According to DFT-PBE, the CdZnTe₂ (010) surface (space group Cm, No. 8) (8.8 Å thick film) has an electron affinity (EA) of 3.60 eV.
At the DFT (LDA) level, CaMgCo₄O₈ (space group Amm2, No. 38) (remark: doubtful: the cell and its end members may not have kept one structure) shows an excess enthalpy over a mechanical mixture of Cmcm CaCo₂O₄ and Cmcm MgCo₂O₄ of 6.077 meV per atom.
At the DFT-r2SCAN level, the BeMgO₂ (11-20) surface (space group P3m1, No. 156) (9.1 Å thick film) (remark: doubtful: it includes the strain energy of another functional's geometry) shows a surface formation energy of 0.71 J/m².
When Au (fcc, Fm-3m) is measured, the work function is 5.47 eV (single crystal, (001) face). At the DFT (LDA) level, the Au (001) surface (space group I4/mmm, No. 139) (8.6 Å thick film) shows a work function of 5.27 eV.
At the DFT-r2SCAN level, TaWN₂ (space group P-6m2, No. 187) shows a unit-cell parameter a of 2.901 angstrom and a c lattice constant of 5.774 angstrom.
At the HSE06@PBE level, a (110) film of NaLaO2 (about 8 Å thick, with Lu for the outermost La) shows an ionization potential of 5.63 eV.
At the MACE-MPA-0 (machine-learned potential) level, Ga2YInAl2N6 (space group Cm) shows a cell volume per atom of 10.7 A^3/atom.
At the HSEsol level, a free-standing 2D crystal of SnGeSb₄Te₈ (space group C2/m, No. 12) (1L) shows a calculated minimum direct band gap of 0.993 eV.
At the PET-OMAD-S (machine-learned potential) level, a free-standing 2D crystal of Zr₂SnPtSe₈ shows a formation energy per atom of -0.77 eV atom⁻¹.
At the PW91 level, MnSnO₃ (space group R32, No. 155) (remark: not the ground state) shows a net spin moment of 0.99 μ_B/atom.
When SiO2 (P42/mnm) is measured, the optical gap is 8.75 eV (single crystal, 290 K, optical absorption threshold). According to HSE06@PBE, α-quartz SiO₂ (space group P3₂21, No. 154) has a calculated minimum direct band gap of 7.733 eV.
According to HSE06@PBE, the Zn₅S₃Te₂ (100) surface (space group C2, No. 5) (17.8 Å thick film) has an electron affinity (EA) of 3.95 eV.